Calculated properties

| compound | space group | system | functional | result | experiment |
|---|---|---|---|---|---|
| CdPbSSe | P3m1 | +0.5% [11-20] uniaxial strain | PET-MAD-S 1.6 (machine-learned potential) | energy relative to the unstrained cell 0.086 meV/atom; uniaxial stress, positive in tension 0.253 GPa | - |
| ordered AlP0.375As0.625 | P2 | - | DFT-r2SCAN | mean electron effective mass 0.31 m_e | - |
| beryllium cadmium zinc selenide (BeCd2ZnSe4) | Pm | biaxially strained by -0.75% in the (100) plane | PBE+D3 | mean electron effective mass 0.11 m_e | - |
| nickel cobalt boride (NiCoB2) | P21/m | - | DFT-PBE | density of states within about 0.2 eV of the Fermi level 0.495 states/eV per atom | - |
| double perovskite MgO6Sr2W | I4/m | biaxially strained by -1% in the (001) plane | DFT-PBE | static dielectric constant 21.6 | - |
| ordered WS0.25Se1.75 | Cm | +3% [100] uniaxial strain | r2SCAN+rVV10 | volume 21.0 Å³/atom | - |
| tantalum molybdenum carbide (TaMoC2) | P4/mmm | - | PET-MAD-S 1.6 (machine-learned potential) | bulk modulus 284 GPa | - |
| CdCl2-type NiCl2 | R-3m | - | PBE+D3(BJ) | hole mass (harmonic mean over directions) 1.241 m_e; largest spin moment on one atom 1.444 μB | ordered moment = 2.11 μB (CdCl2 type, for Ni) |
| ordered In0.75Ga0.25Se | I422 | at 0.5 GPa | DFT-r2SCAN | lattice constant a 7.949 Å; lattice constant c 6.772 Å; density 5.666 g/cm³; mean distance to the nearest neighbour 2.808 Å; mean distance from the Se site to its 2 nearest neighbours 2.616 Å | - |
| cubic MgO4Ti2 | - | biaxially strained by -0.8% in the (001) plane | SCAN | density of states within about 0.4 eV of the Fermi level 0.577 states/eV per atom | - |
| calcite-type NNaO3 | - | biaxially strained by +0.75% in the (0001) plane | DFT-PBEsol | calculated smallest direct gap 3.268 eV | - |
| GeMoSi7W3 | I4mm | biaxially strained by +1.5% in the (110) plane | SevenNet-0 (machine-learned potential) | energy relative to the unstrained cell 5.361 meV/atom; mean in-plane stress, positive in tension 4.068 GPa | - |
| CaMnSSe | Cm | +0.8% [100] uniaxial strain | DFT-PBEsol | net magnetic moment 0.00 μB/atom | - |
| Cu3Au-type Ir3Nb | - | - | DFT-PBEsol | density 19.01 g/cm³; mean distance to the nearest neighbour 2.745 Å; lattice constant a 3.881 Å; mean distance from the Nb site to its 12 nearest neighbours 2.745 Å | density = 18.8 g/cm³ (L12), a = 3.893 Å (diffraction) |
| ZrSnN2Cl2 | - | sheet | HSE06@PBE | electron affinity 5.17 eV | - |
| Sb2Se2Te | - | two-dimensional (2D) nanosheet, in-plane strain: -1.6%, biaxial | DFT (LDA) | mean electron effective mass 0.11 m_e | - |
| 2H-CSi | P63mc | -2% [1-100] uniaxial strain | DFT-PBE | static dielectric constant 10.5 | unstrained CSi (6H): static permittivity = 10.2 (20 K, at 1-100 kHz) |
| TaNb | Cmmm | - | revPBE | volume 18.5 Å³/atom | - |
| B2 MnNi | Pm-3m | - | LAK | net magnetic moment 2.46 μB/atom | - |
| calcium niobium oxide (CaNb2O6) | P42/mnm | biaxially strained by -3.6% in the (001) plane | DFT-PBE | mean electron effective mass 1.33 m_e | - |
| tantalum tungsten carbide (Ta3WC4) | R-3m | -1% [0001] uniaxial strain | DFT-PBEsol | density of states within about 0.2 eV of the Fermi level 0.338 states/eV per atom; energy relative to the unstrained cell 1.589 meV/atom; uniaxial stress, positive in tension -4.559 GPa | - |
| zirconium tantalum niobium nitride (ZrTaNb4N6) | P3m1 | at 10 GPa | DFT (LDA) | density of states within about 0.4 eV of the Fermi level 0.431 states/eV per atom | - |
| sodium calcium tantalum oxide (NaCa2Ta3O10) | P4/mmm | - | SevenNet-l3i5+D3(BJ) (machine-learned potential) | formation energy -2.86 eV/atom | - |
| ordered Ta0.5Nb0.5N | P-6 | - | PET-MAD-S 1.6 (machine-learned potential) | elastic constant C44 182.0 GPa; Poisson's ratio (Hill average) 0.240; longitudinal speed of sound in a polycrystal 6.696 km/s; transverse speed of sound in a polycrystal 3.917 km/s; elastic Debye temperature 572.8 K | - |
| O6Si2Ti | C2 | -3.6% [010] uniaxial strain | DFT-PBEsol | volume 13.1 Å³/atom | - |
| Ti3Al | Fm-3m | - | DFT (LDA) | density 4.526 g/cm³; mean distance to the nearest neighbour 2.729 Å; lattice constant a 6.302 Å; mean distance from the Ti site to its 8 nearest neighbours 2.729 Å | Ti3Al (P63/mmc): density = 4.2 g/cm³ |
| Rb2NaAlF6 | Fm-3m | on the lattice of K2NaAlF6 | PBE+D3(BJ) | mean electron effective mass 0.48 m_e | - |
| ordered In0.25Ga0.75Se | P3m1 | - | PBE+D3(BJ) | bulk modulus 30 GPa | - |
| intermetallic RhNiAl2 | P4/mmm | at 6 GPa | DFT-PBE | change in volume -3.135 % | - |
| Ge6PbSi4Sn | Pm | - | optB88-vdW | volume 25.5 Å³/atom | - |
| Al4Bi2PSb | P3m1 | - | SevenNet-0 (machine-learned potential) | lowest optical phonon at the zone centre (negative if imaginary) 34.13 cm⁻¹ | - |
| barium palladium antimonide (BaPd2Sb2) | P4/mmm | biaxially strained by -2% in the (001) plane | DFT-PBEsol | lattice constant a 4.408 Å; lattice constant c 6.229 Å; density 8.146 g/cm³; mean distance to the nearest neighbour 2.842 Å; shortest distance from Sb to its first shell of neighbours 2.677 Å; longest distance from Sb to its first shell of neighbours 3.190 Å | - |